Simulation summary

## Bi2RuFeO6 (R3), -4.5% biaxial strain in the (0001) plane
GGA-PBE results
mean atomic volume: 13 Å3/atom

## HfMo5CN5 (P3m1), -3% biaxial strain in the (11-20) plane
GGA-PBEsol results
mean atomic volume: 10 Å3/atom

## hexagonal ordered Si0.5Sn0.5 (P63mc, #186)
MACE-MPA-0 (machine-learned potential) results
mean atomic volume: 27 Å3/atom

## cubic ordered Ba0.5Ca0.5 (Pm-3m, #221)
SevenNet-0 (machine-learned potential) results
mean atomic volume: 52 Å3/atom

## PbSb2Te4 (R-3m)
rev-vdW-DF2 results
mean atomic volume: 33 Å3/atom

## orthorhombic ZrPbH3 (Cmcm, #63)
GGA-PBE results
mean atomic volume: 13 Å3/atom

## HfZrTi2Se8 (P3m1)
rev-vdW-DF2 results
mean atomic volume: 23 Å3/atom

## ZnHfSb2 (R3m)
PET-OMAD-S (machine-learned potential) results
mean atomic volume: 31 Å3/atom

## rhombohedral bismuth iron oxide (BiFeO3) (R3m, #160), external pressure of 4 GPa
GGA-PBEsol results
mean atomic volume: 11 Å3/atom
experiment: BiFeO3 (R3c) at ambient pressure: volume 12.48 Å³/atom (diffraction)

## tetragonal Ba2ZrTiO6 (P4/mmm, #123), (001)-plane biaxial strain: -2.4%
MACE-MPA-0 (machine-learned potential) results
mean atomic volume: 14 Å3/atom

## CrPd3Co2O6 (C2/m), +0.75% biaxial strain in the (001) plane
PET-OMat-S (machine-learned potential) results
mean atomic volume: 11 Å3/atom

## triclinic ScGa2Al2N5 (P-1, #2)
GGA-PBE results
mean atomic volume: 10 Å3/atom